When Ti2Pt2GeSi in R3m is calculated with DFT-PBEsol (remark: doubtful), the low-frequency dielectric constant is 23.5.
We ran DFT-PBEsol on SrCa2F6 in P-31m (-0.8% biaxial strain in the (0001) plane) (remark: without LO-TO splitting) and found that its top zone-centre optical mode is 391 cm^-1.
When MoNb3 in Immm, #71 is calculated with DFT-PBEsol, the density of electronic states g(E) within roughly 0.2 eV on either side of the Fermi level is 0.976 states/eV per atom, the average Fermi velocity is 4.852 10⁵ m/s, the Voigt–Reuss–Hill shear modulus is 47.80 GPa, the polycrystalline Young's modulus (Hill) is 133.0 GPa, the ν (Hill average) is 0.391 and the polycrystalline P-wave velocity is 5.387 km/s.
When In2SSe2 in I4_1md, #109 is calculated with DFT-PBEsol, the harmonic mean of the directional hole effective masses is 0.426 mₑ, the Voigt–Reuss–Hill shear modulus is 7.82 GPa, the polycrystalline Young's modulus (Hill) is 20.47 GPa, the elastic stiffness constant C11 is 43.80 GPa and the elastic stiffness constant C12 is 8.42 GPa.
When Al2InScN4 in C2/m, #12 ((001) biaxial strain, ε = +1%) is calculated with LAK, the calculated band-gap energy is 2.54 eV.
We ran MACE-MPA-0 (machine-learned potential) on Sr2Ni2Si5Ge in Amm2 and found that its Voigt–Reuss–Hill shear modulus is 50.38 GPa, its polycrystalline Young's modulus (Hill) is 128.0 GPa, its Γ-point frequency of the computational cell's topmost phonon branch is 331.5 cm^-1, its mixing enthalpy with respect to I4mm SrNiSi3 and I4mm SrNiGe3 is -1.335 meV atom⁻¹, its ν (Hill average) is 0.271 and its polycrystalline P-wave velocity is 5.825 km/s.
When Sn2CuSrSi in I4mm, #107 is calculated with HSE12s (remark: without LO-TO splitting), the top zone-centre optical mode is 313 cm^-1.
We ran DFT-HSE06 on AlAuCa in P-62m, #189 and found that its ΔHf is -0.63 eV/atom.
When SnCdCuAgSe2S2 in P1, #1 is calculated with DFT-HSE06, the calculated band-gap energy is 1.02 eV.
When YLaRbKTe3S in Pm, #6 is calculated with r2SCAN+rVV10 (remark: doubtful), the average electron effective mass is 0.52 mₑ.
When Zn4Au2GeSi in P-6m2, #187 is calculated with MACE-MPA-0 (machine-learned potential) (remark: without LO-TO splitting), the top zone-centre optical mode is 197 cm^-1.
When MgZnAl4O8 in R3m is calculated with DFT-HSE06, the calculated smallest valence-to-conduction band gap at the same k-point is 5.842 eV.
As measured, SnBaO3 (Pm-3m) has a volume of 13.87 Å³/atom (diffraction). When SnBaO3 in Cmcm, #63 is calculated with SevenNet-l3i5 (machine-learned potential), the cell volume per atom is 15.3 A^3/atom.
When ScLuS2BrCl in Pmm2, #25 is calculated with optB88-vdW, the Γ-point frequency of the computational cell's topmost phonon branch is 353.1 cm^-1 and the mixing enthalpy with respect to Pmm2 LuScS2Br2 and Pmm2 LuScS2Cl2 is 6.399 meV atom⁻¹.
When ZnSr2As2 in P3m1, #156 is calculated with DFT-PBEsol, the Voigt–Reuss–Hill shear modulus is 13.24 GPa, the polycrystalline Young's modulus (Hill) is 35.57 GPa, the elastic stiffness constant C11 is 76.40 GPa, the elastic stiffness constant C12 is 28.98 GPa, the elastic stiffness constant C13 is 20.27 GPa and the elastic stiffness constant C33 is 55.78 GPa.
When Al2Cu2Ag2ZrHf in P-4m2, #115 (at the lattice parameters of HfZrPd2Cu2Al2) is calculated with rev-vdW-DF2, the density of electronic states g(E) within roughly 0.2 eV on either side of the Fermi level is 0.336 states/eV per atom.
We ran DFT-r2SCAN on B7NP6 in I-4m2, #119 and found that its calculated band-gap energy is 0.74 eV.
When SnTi2Ca2O8 in C2/m, #12 is calculated with DFT (LDA) (remark: doubtful), the harmonic mean of the directional hole effective masses is 2.409 mₑ.
We ran DFT-r2SCAN on In2GaAsBi2 in I-4m2, #119 (at the lattice parameters of In2GaAsSb2) and found that its mean nearest-neighbour distance is 2.663 Å and its mean distance between the bismuth site and the 4 closest atoms is 2.757 Å.
When MgY3N in Pm-3m (+1.5% biaxial strain in the (001) plane) is calculated with optB86b-vdW (remark: doubtful: the average over energy may be far from the value at the Fermi level itself, and can even change the other way), the density of electronic states g(E) within roughly 0.2 eV on either side of the Fermi level is 1.027 states/eV per atom.
When ZnS in P3m1, #156 ((10-10) biaxial strain, ε∥ = -1.5%, ε⊥ = 0) is calculated with DFT-HSE06, the mean nearest-neighbour distance is 2.324 Å, the d_min(S–first shell) is 2.323 Å and the maximum first-shell S–neighbour separation r_max is 2.330 Å.
We ran r2SCAN+SOC on RhCuTe4 in P2/m (at 8 GPa) and found that its calculated band-gap energy is 0.00 eV.
When ordered AgI0.75Cl0.25 in Pm-3m, #221 is calculated with HLE16, the calculated band-gap energy is 2.12 eV.
We ran r2SCAN+D3(BJ) on Au3Rb2KCs3I3 in Cm, #8 (remark: doubtful) and found that its average electron effective mass is 0.56 mₑ.
When ordered W0.5Mo0.5Rh in P4/mmm, #123 is calculated with PET-OMAD-S (machine-learned potential) (remark: without LO-TO splitting), the top zone-centre optical mode is 222 cm^-1.
We ran DFT-PBEsol on Ta2Sn in P63/mmc and found that its calculated density is 14.34 g/cm3, its mean nearest-neighbour distance is 2.777 Å, its lattice parameter a is 4.784 Å, its c-axis length is 5.615 Å and its mean distance between the tin site and the 11 closest atoms is 2.954 Å.
We ran PET-OMAD-S (machine-learned potential) on Sn7Si in R3m (-0.75% biaxial strain in the (11-20) plane) and found that its lowest Γ-point phonon frequency excluding acoustic modes (imaginary reported as negative) is 24.30 cm^-1.
We ran optPBE-vdW on Mn2Pb2S3Te in Pm, #6 and found that its ΔHf is -0.54 eV/atom.
When Pb4O2F2IBr in Cmm2 is calculated with r2SCAN+rVV10, the ΔHf is -1.73 eV/atom.
As measured, ZnTe (zincblende, F-43m) has a density of 5.7 g/cm³. When ZnTe in P6_3mc, #186 is calculated with DFT-HSE06, the lattice parameter a is 4.342 Å, the c-axis length is 21.32 Å, the calculated density is 5.522 g/cm3, the mean nearest-neighbour distance is 2.660 Å, the d_min(Te–first shell) is 2.659 Å and the maximum first-shell Te–neighbour separation r_max is 2.669 Å.
When AuBaGe2 in R-3m, #166 is calculated with PET-OMat-S (machine-learned potential), the ΔHf is -0.47 eV/atom.
When HfScN in P-6m2, #187 is calculated with HSE12s, the lowest Γ-point phonon frequency excluding acoustic modes (imaginary reported as negative) is 51.29 cm^-1.